Calculated properties

Task: estimate the DD-RSH-CAM result for BLiMgN<sub>2</sub> (space group No. 119).
Answer: calculated electronic band gap 5.3 eV

Measurements on unstrained RuAl (Pm-3m) find a band gap of 0 eV (metallic, no gap).
Q: What does HSEsol give for B2 ruthenium aluminide (applied [001]–[110] shear of +4.5%)?
A: The calculated electronic band gap is 0.0 eV.

Q: What does HSE12+SOC give for SrMgAuSi$_{2}$ (space group F222)?
A: The calculated electronic band gap is 0.0 eV.

Q: What does DSH give for H<sub>6</sub>LiNaO<sub>6</sub>Pt (space group No. 143)?
A: The calculated electronic band gap is 6.9 eV.

Q: What does HSE06 give for tetragonal LiYO2 (space group I41/amd)?
A: The calculated electronic band gap is 5.8 eV.

Q: What does LDA give for Ca<sub>6</sub>FNPbSn (space group No. 216)?
A: The calculated electronic band gap is 0.0 eV.

Q: What does PBEsol give for Bi<sub>2</sub>MgSn (space group No. 122)?
A: The calculated electronic band gap is 0.0 eV.

Task: estimate the HSE06 result for NiScZn<sub>4</sub> (space group No. 187) (in the unit cell of YNiZn<sub>4</sub>).
Answer: calculated electronic band gap 0.0 eV

Task: estimate the HSE06 result for GaN<sub>7</sub>Sc<sub>6</sub> (space group No. 139).
Answer: calculated electronic band gap 1.0 eV

Q: What does PBEsol give for Pd4Au (space group Immm) (+1.5% biaxial strain in the (010) plane, other dimensions held)?
A: The calculated electronic band gap is 0.0 eV.

Task: estimate the HISS result for Au<sub>3</sub>Sc<sub>4</sub>Tl (space group No. 166) (under 3 GPa).
Answer: calculated electronic band gap 0.0 eV

Q: What does BLYP give for AsCdSbSn (space group No. 160) (+3% uniaxial deformation along [0001])?
A: The calculated electronic band gap is 0.0 eV.

Task: estimate the HSE06 result for CuNi<sub>2</sub>Y<sub>2</sub> (space group No. 71).
Answer: calculated electronic band gap 0.0 eV

Task: estimate the HSE06+D3(BJ) result for AsF<sub>6</sub>O<sub>2</sub>Pt (space group No. 65) (remark: doubtful).
Answer: calculated electronic band gap 1.1 eV

Task: estimate the r2SCAN result for L12 CrPt3 (space group Pm-3m) (+1.5% biaxial strain in the (001) plane).
Answer: calculated electronic band gap 0.0 eV

Q: What does HSE06 give for ZrVNbN3 (space group P3m1) (on the lattice of ZrTiNbN3)?
A: The calculated electronic band gap is 0.0 eV.

Task: estimate the HSE06+D3 result for InS<sub>3</sub>Si (space group No. 162) (+1% (0001) biaxial strain).
Answer: calculated electronic band gap 2.2 eV

Q: What does LAK give for VSn (space group R-3m)?
A: The calculated electronic band gap is 0.0 eV.

When Ba2BiO6Ta (R-3) is measured, the band gap is 3.2 eV (film, 40 nm, optical absorption).
Q: What does DSH give for rhombohedral Ba<sub>2</sub>BiO<sub>6</sub>Ta?
A: The calculated electronic band gap is 4.3 eV.

Task: estimate the optB88-vdW result for As<sub>5</sub>Ga<sub>2</sub>Sb<sub>3</sub> (space group No. 160).
Answer: calculated electronic band gap 0.0 eV

Q: What does PBEsol give for RbLiTeF6 (space group P312)?
A: The calculated electronic band gap is 3.9 eV.

Measurements on unstrained MoC0.5 (alloy, β, hexagonal, P63/mmc) find a band gap of 0 eV (a metal, no gap).
Task: estimate the PBEsol+DMFT result for CMo<sub>2</sub> (space group No. 164) (+1.5% (10-10) biaxial strain).
Answer: calculated electronic band gap 0.0 eV

Task: estimate the PBEsol0 result for Al<sub>3</sub>AsNP (space group No. 44) (ε<sub>biax</sub> = -3% in the (001) plane, all other strains zero).
Answer: calculated electronic band gap 1.5 eV

Task: estimate the HSE06 result for Ba2AuAs (space group R-3m).
Answer: calculated electronic band gap 1.1 eV

Task: estimate the HSE06 result for Al<sub>2</sub>CsRbS<sub>4</sub> (space group No. 5).
Answer: calculated electronic band gap 4.4 eV

Task: estimate the LAK result for GaN<sub>6</sub>Sc<sub>5</sub> (space group No. 10).
Answer: calculated electronic band gap 0.9 eV

Measurements on ZrSi (B27, Pnma) find a band gap of 0 eV (metallic, no gap).
Task: estimate the optPBE-vdW result for β-zirconium monosilicide.
Answer: calculated electronic band gap 0.0 eV

Task: estimate the DD-r2SCANH result for Cl<sub>6</sub>InLi<sub>2</sub>Na (space group No. 146).
Answer: calculated electronic band gap 7.0 eV

Q: What does TPSSh give for InN<sub>2</sub>Sc (space group No. 129) (-1.5% (001) biaxial strain)?
A: The calculated electronic band gap is 1.1 eV.

Q: What does SCAN give for Cr<sub>2</sub>Ta<sub>3</sub> (space group No. 166)?
A: The calculated electronic band gap is 0.0 eV.

Task: estimate the BLYP result for Al<sub>2</sub>GaInN<sub>5</sub>Sc (space group No. 8).
Answer: calculated electronic band gap 2.2 eV

Q: What does HSE06 give for Tl2TaSI5 (space group I4mm)?
A: The calculated electronic band gap is 1.8 eV.